DFT results

compound & symmetry & system & theory & result & experiment \\
\hline
BaSiN2 & P3m1, trigonal & - & MACE-MPA-0+D3(BJ) (machine-learned potential) & heat of formation -0.35 eV atom⁻¹ & - \\
HfTaSi4 & Amm2, orthorhombic & on the lattice of TiTaSi4 & r²SCAN & DOS within ~0.2 eV of EF 0.361 states/eV per atom & - \\
VW3S2Se6 & Pm & - & PBE+D3(BJ) & average distance from the V site to its 6 nearest neighbors 2.475 Å & - \\
columbium carbide & F-43m, cubic & at 10 GPa & PBE & a-axis lattice constant 4.759 Å; D_calc 6.465 g/cm³; mean nearest-neighbour (NN) spacing 2.061 Å; shortest Nb nearest-neighbor distance 2.061 Å & NbC (face-centred cubic, Fm-3m) at ambient pressure: density 7.82 g/cm³ \\
Sr2TiSnO6 & P4/mmm, tetragonal & - & PBEsol & lowest zone-centre optic mode frequency (negative when imaginary) -190.6 1/cm & - \\
NiAg3 & Pnnm, orthorhombic & - & PET-OMat-S (machine-learned potential) & volume per atom 16.0 Å^3/atom & - \\
hexagonal gallium monophosphide & - & -1.5% biaxial strain in the (0001) plane & GFN1-xTB (tight binding) & volume per atom 22.0 Å^3/atom & unstrained GaP (F-43m): volume 20.24 Å³/atom (diffraction) \\
ordered Sc0.5In0.25Ga0.25N & P2/m, monoclinic & - & B3LYP & calculated minimum direct band gap 3.504 eV & - \\